DFT results

At the RS-DDH level, SrCuSeF [P4/nmm] ((001) biaxial strain, ε_∥ = +1.5%, ε_⊥ = 0) shows an E_onset (α = 10 μm⁻¹) of 3.530 eV, a R(589 nm) of 17.09 %, an optical constant n at 589 nm of 2.410, an extinction coefficient k at 589 nm of 0.000, an optical constant n at 193 nm of 2.035 and an extinction coefficient k at 193 nm of 1.206.
According to BLYP, Sc4CSeS2 [Imma] (ordered Imma structure with 62% unlike-atom pairs) (remark: doubtful: it includes the strain energy of another functional's geometry) has a relative energy vs. Cmmm ordering of 71.21 meV atom⁻¹.
According to PBEsol, WMoRu5Ag [Amm2] has a volume of 14.1 Å3/atom.
At the HSE06 level, KTaF6 [R-3m] shows a calculated E_g^dir of 8.509 eV and a median optical excitation energy of 14.64 eV.
According to TM, Zn3SSe2 [P3m1] (remark: doubtful: it includes the strain energy of another functional's geometry) has a formation energy from the elements of -0.65 eV per atom.
According to HSE06, CaV2O4 [Fd-3m] has a highest spin magnetic moment among all atomic sites of 1.879 Bohr magnetons. Experiment gives CaV2O4 (monoclinic distorted CaFe2O4-type, P21/c) an ordered moment of 1.01 μB (single crystal, for V, 6 K, single-crystal neutron diffraction).
According to HSE06, Au2NiSn [P4/nmm] (remark: doubtful: it relaxed to a cell whose proportions differ from the given one's by over 8%) has a volume of 16.6 Å3/atom.
According to RPA@PBEsol, Cr3AlB4 [Pmmm] (remark: doubtful: it includes the strain energy of another functional's geometry) has a formation energy from the elements of -0.41 eV per atom.
According to LDA, PbS [R3m] has a volume of 30.5 Å3/atom. When PbS (Fm-3m) is measured, the volume is 25.98 Å³/atom (200 K, diffraction).
At the vdW-DF-cx level, SnC2O4 [C2/c] (-1% isotropic strain within the (001) plane) (remark: doubtful) shows an electron effective mass m* of 4.06 m_0.
At the r2SCAN level, GaAl2B2As5 [R3m] shows an electron effective mass m* of 0.23 m_0.
At the PBEsol level, TaPd [R-3m] shows a bulk modulus K of 215 GPa.
According to PET-OMAD-S (machine-learned potential), Ga4Al3N2As5 [R3m] has a shear modulus (VRH average) of 27.89 GPa, a VRH-averaged elastic modulus E of 75.03 GPa, a single-crystal elastic constant C11 of 108.5 GPa, a single-crystal elastic constant C12 of 76.46 GPa, a single-crystal elastic constant C13 of 45.68 GPa and a single-crystal elastic constant C33 of 177.0 GPa.
At the r2SCAN level, ordered InAs0.4Sb0.6 [R3m] shows a volume of 32.5 Å3/atom.
According to TASK, LaB6 [Pm-3m] has a DOS within ~0.4 eV of E_F of 0.120 states/eV per atom.
According to optB86b-vdW, Cu3Se2 [R32] (at the lattice parameters of Pd3Se2) has a DOS within ~0.2 eV of E_F of 0.992 states/eV per atom.
According to HSE06, SrNiPdInSi [Pma2] has a formation energy from the elements of -0.61 eV per atom.
At the HSE06 level, CSe2 [Pa-3] (remark: doubtful: it includes the strain energy of another functional's geometry) shows a formation energy from the elements of 0.72 eV per atom.
According to OFR2, TaRhNiZn [I-4m2] (at the lattice parameters of TaRhPtZn) (remark: doubtful: the average over energy may be far from the value at the Fermi level itself, and can even change the other way) has a DOS within ~0.2 eV of E_F of 0.694 states/eV per atom and an average v_F of 1.484 10⁵ m/s.
At the r2SCAN level, Sr2MnReO6 [Fm-3m] (under an applied pressure of 8 GPa) (remark: doubtful) shows a volume of 11.6 Å3/atom.
According to r2SCAN, NbGe2 [I4/mmm] (-0.75% biaxial strain in the (001) plane) has a volume of 16.1 Å3/atom.
At the LDA level, PdCo3 [P6_3/mmc] (moments aligned in the same direction) shows a DOS within ~0.2 eV of E_F of 0.678 states/eV per atom, a spin polarization near E_F of -59.25 % and a highest spin magnetic moment among all atomic sites of 1.814 Bohr magnetons.
According to PBEsol, Ta5Ga6 [Cmmm] (under an applied pressure of 20 GPa) has a volume of 14.6 Å3/atom.
According to PBEsol, CsRbIrCl4Br2 [I-4m2] has a ρ_calc of 4.534 g/cm^3, an average distance from each atom to its closest neighbor of 2.631 Å, a lattice parameter a of 7.289 Å, a length of lattice vector c of 9.821 Å and a mean bond length between the Ir site and its 6 nearest neighbours of 2.369 Å.
At the r2SCANh level, SnBiSbTe4 [P2_1/m] (at the lattice parameters of GeBiSbTe4) shows a calculated energy band gap of 0.72 eV.
At the r2SCAN+SOC level, Li2HgBr4 [Aem2] shows a volume of 29.2 Å3/atom.
At the SCAN level, Mg4TeSeS10 [P-1] (under an applied pressure of 1 GPa) shows a calculated energy band gap of 0.00 eV.
At the r2SCAN level, ordered Si0.5Ge0.5O2 [Cmmm] shows a ρ_calc of 5.332 g/cm^3, an average distance from each atom to its closest neighbor of 1.804 Å, a lattice parameter a of 6.047 Å, a unit cell dimension b of 6.112 Å, a length of lattice vector c of 2.776 Å and a mean bond length between the Si site and its 6 nearest neighbours of 1.794 Å.
At the MACE-MPA-0 (machine-learned potential) level, Re4Fe2PtNi3 [P4mm] shows a single-crystal elastic constant C11 of 223.8 GPa, a single-crystal elastic constant C12 of 300.0 GPa, a single-crystal elastic constant C13 of 242.9 GPa, a single-crystal elastic constant C33 of 381.4 GPa and a single-crystal elastic constant C44 of 140.3 GPa.
At the LDA level, S [P3221] (at 1.5 GPa) shows a calculated E_g^dir of 2.031 eV.
At the r2SCAN level, NiAg8 [I4/mmm] (+6.75% shear strain between [001] and [100]) shows a DOS within ~0.2 eV of E_F of 0.318 states/eV per atom, a strain energy per atom of 12.69 meV atom⁻¹ and a shear component of the stress tensor of 3.545 GPa.
According to r2SCAN, Hf3In2 [R-3m] (under an applied pressure of 0.5 GPa) has a volume of 21.5 Å3/atom.